[OFR2] Ni₂CrTaO₆ [R3]: largest on-site spin moment = 2.726 μ_B
[HSE06] MnGeSe₄ [C2/m], FM: largest on-site spin moment = 3.727 μ_B
[rev-vdW-DF2] MoReS3Se [P3m1], at 6 GPa: largest on-site spin moment = 0.000 μ_B
[r2SCAN] K₄Na₅Fe₃F₁₈ [P-3m1]: largest on-site spin moment = 4.290 μ_B
[LDA+SOC] La₂CrCu₃P₄ [P-4m2]: largest on-site spin moment = 3.167 μ_B, maximum absolute local orbital moment = 0.014 μ_B
[vdW-DF-cx] double perovskite strontium nickel tungstate [I4/m], +2% strain applied along the [001] axis: largest on-site spin moment = 1.563 μ_B [experiment: Sr2NiWO6 (I4/m): ordered moment = 1.9 μB (for Ni, give or take 0.2, at 1.5 K, by neutron diffraction, on a powder)]
[TASK] CsRbMnCl₄Br₂ [I-4m2]: largest on-site spin moment = 3.406 μ_B
[PBEsol] Mn₂NiZnC [P4/mmm], all spins aligned parallel: largest on-site spin moment = 2.052 μ_B, average DOS within approximately ±0.4 eV of the Fermi level = 0.765 states/eV per atom, degree of spin polarisation around EF = -32.98 %
[HSE06] FeRuAg2O8 [I-4]: largest on-site spin moment = 1.608 μ_B
[HSE06] Cs₂ReF₆ (cesium hexafluororhenate(IV)) [P-3m1], ε_biax = -0.75% in the (0001) plane: largest on-site spin moment = 1.552 μ_B
[r2SCAN] UGa [P-6m2] (remark: doubtful): largest on-site spin moment = 1.746 μ_B, relative total energy (Cmmm phase taken as zero) = -148.8 meV per atom
[HSE06] VSe (vanadium(II) selenide) [P6₃/mmc], ε_biax = -1% in the (0001) plane (remark: not the ground state): largest on-site spin moment = 2.730 μ_B, strain energy = 1.876 meV per atom, avg. in-plane stress (+ = tension) = -1.560 GPa
[LDA] VZrS2Se2 [P-3m1], at 1 GPa: largest on-site spin moment = 0.802 μ_B
[MS-B86bl] V₂MoTe₆ [P-6m2]: largest on-site spin moment = 1.138 μ_B
[PBEsol+U] ZnMn₂SnO₆ [R3], alternating spin-up and spin-down (0001) planes: largest on-site spin moment = 4.578 μ_B
[PBEsol+U] BaSrLaFeO₆ [F-43m] (remark: not the ground state): largest on-site spin moment = 2.758 μ_B